crystal; space group; method; remark; result; measured
WMoO6; P4cc; DFT-PBEsol; doubtful; CBM effective mass 0.24 m₀; -
SiC; R-3m; MEAM (force field); -; average volume per atom 9.8 Å3/atom; SiC (R3m): volume = 10.36 Å³/atom (diffraction)